crystal  space group  experimental value  theory  result
strontium lead sulfide Sr4PbS5  I4/mmm  -  DD-RSH-CAM  calculated band gap 2.28 eV
Mg2Zn2HfSnO8  C2/m  -  DFT-HSE06  heat of formation -2.36 eV/atom
Hg3MgSeTe3  Pmm2  -  MN15  calculated band gap 1.44 eV
D022 TaNi3  I4/mmm  a = 3.627, c = 7.455 Å (diffraction)  DFT-r2SCAN  a-axis length 3.599 Å; cell length c 7.414 Å; density 12.35 g cm⁻³; average distance from each atom to its closest neighbor 2.545 Å; minimum distance from Ni to its nearest neighbors 2.545 Å; distance from nickel to the furthest atom in its first coordination sphere 2.583 Å